Calculated properties

At the r2SCAN meta-GGA level, the (113) face of Pt3Ni5 (P4/mmm, no. 123) shows a surface energy of 2.01 J/m2.
At the r2SCAN+rVV10 level, NiPSe (Pbcn, no. 60) shows a volume of 17.1 Å³/atom.
At the RPBE level, the (211) surface of Cr2CoB2 (Immm) (remark: on (211), nearest to B and Cr) shows a barrier to splitting gaseous N2 in RPBE of 0.62 eV, a barrier to splitting adsorbed N2 in RPBE of 1.04 eV, a transition-state energy for splitting N2 in RPBE of 0.62 eV and an energy of N2's fragments side by side in RPBE of -1.18 eV.
At the r2SCAN meta-GGA level, post-titanite CaGe2O5 shows an elongation of the equilibrium shape of 1.02, a flatness of the equilibrium shape of 1.23, a share of the equilibrium shape on its main form of face of 26 %, a mean surface energy of the equilibrium shape of 1.22 J/m², a formation energy of a 5 nm particle of -2.181 eV per atom and a sphericity of the equilibrium shape of 0.96.
According to r2SCAN+rVV10, CdHg2MgS4 (I-42m, no. 121) has a formation energy of -0.70 eV/atom.
According to BEEF-vdW, on RPBE's structures, the (111) face of Al4Be2Co (Cmcm, no. 63) (slab: large) has an adsorption energy of Cl by BEEF-vdW of -1.77 eV, an adsorption energy of OH by BEEF-vdW of -1.68 eV and an adsorption energy of Cl less that of OH by BEEF-vdW of -0.09 eV.
At the rev-vdW-DF2 level, Hf2TeI2 (R3m, no. 160) shows a formation energy of -0.69 eV/atom.
According to r2SCAN meta-GGA, the (103) surface of TmTcN2 (Pnma) (remark: on (103), next to Tc) has a barrier to splitting gaseous CH4 in r2SCAN of 0.12 eV, a barrier to splitting adsorbed CH4 in r2SCAN of 0.37 eV and a transition-state energy for splitting CH4 in r2SCAN of 0.12 eV.
According to r2SCAN+U, Ca2Fe2O5 (P-3m1) has a shear modulus of 58 GPa and a Young's modulus of 152 GPa.
According to r2SCAN+rVV10, the (110) face of SnGa2MgAs4 (I-42m, no. 121) has a surface energy of 0.78 J/m2.
At the r2SCAN+rVV10 level, TiZnN2 (Cc, no. 9) shows a formation energy of -1.07 eV/atom.
At the r2SCAN meta-GGA level, ScGe (Cmcm) shows a formation energy of -0.79 eV/atom.
At the r2SCAN meta-GGA level, CuInTiS4 (Imma) shows a volume of 19.4 Å³/atom.
At the r2SCAN+rVV10 level, PtGeTe (Pca21, no. 29) shows a density of 10.61 g/cm³, an energy above competing phases of 9 meV/atom and a cohesive energy of 4.73 eV/atom.
At the r2SCAN, for its lowest face level, GaSc6N6 (P4/nmm, no. 129) shows a surface energy of 0.26 J/m² and a work function of 4.30 eV.
At the r2SCAN meta-GGA level, GaCuLa4As2F2 (P63/mmc, no. 194) shows a density of 6.16 g/cm³, an energy above competing phases of 38 meV/atom, a cohesive energy of 5.06 eV/atom and a states at Fermi level of 0.39 per eV per atom.
At the r2SCAN+rVV10 level, the (102) face of BeBaTe2 (I-42d, no. 122) shows a surface energy of 0.44 J/m2.
According to r2SCAN meta-GGA, Hf7Al3B20 (P6/mmm) has a calculated band gap of 0.00 eV.
At the HSEsol level, In16CdBa23P32 (P2, no. 3) (no spin) shows a volume of 29.0 Å³/atom.
According to HSE06 hybrid DFT, SnO2 (P21/c, no. 14) has a calculated band gap of 3.16 eV. Experimentally, SnO2 (P42/mnm) has a band gap of 3.6 eV (300 K, optical).
At the QSGW level, SnTe (R3m, no. 160) shows a least direct gap by QSGW of 0.45 eV. Experiment gives SnTe (NaCl type, Fm-3m) a band gap of 0.18 eV (300 K).
According to HSE06 hybrid DFT, Ir8In7K15O30 (Cm, no. 8) has a calculated band gap of 2.76 eV.
According to r2SCAN+U, Fe2La2BaO7 (P42/mnm, no. 136) has a density of 6.55 g/cm³ and an energy above competing phases of -16 meV/atom.
At the r2SCAN meta-GGA level, Ti6Sc2KC8 (Cmmm, no. 65) shows a density of 3.54 g/cm³, an energy above competing phases of 218 meV/atom, a cohesive energy of 6.37 eV/atom and a states at Fermi level of 0.15 per eV per atom.
According to r2SCAN meta-GGA, Zr12Ge2N4PoTe (Pmm2, no. 25) has a volume of 17.8 Å³/atom.
At the r2SCAN meta-GGA level, TiMg4K2F14 (C2/m, no. 12) shows a density of 3.09 g/cm³, an energy above competing phases of 14 meV/atom and a cohesive energy of 4.91 eV/atom.
According to r2SCAN meta-GGA, Y2CaC6 (I4/mmm, no. 139) has a volume of 14.4 Å³/atom.
At the r2SCAN+rVV10 level, Li2Mg5BeIn2Te10 (P1) shows a shear modulus of 14 GPa and a Young's modulus of 37 GPa.
According to r2SCAN meta-GGA, the (110) face of Co2BaP4 (I4/mmm, no. 139) has a work function of 2.72 eV.
At the r2SCAN meta-GGA level, the (110) face of AlGaZnSiN4 (Pc, no. 7) shows a surface energy of 1.93 J/m2.
At the r2SCAN+U level, V2O5 (P42/mbc, no. 135) shows a net magnetic moment of 0.00 μB/atom.
At the PET-MAD corrected by r2SCAN+rVV10, by classical dynamics level, TaSr3F11 (Cmce, no. 64) (element: F, temperature: 800, vacancies: 0) shows a log10 of F's tracer diffusion coefficient (or its upper limit) at 800 K in the perfect crystal, in dynamics under a potential corrected by DFT of -5.93 cm²/s, a log ionic conductivity of F (or its upper limit) at 800 K in the perfect crystal of -1.26 log₁₀ of S/cm and an activation energy of F's diffusion in the perfect crystal, in dynamics under a potential corrected by DFT of 0.31 eV.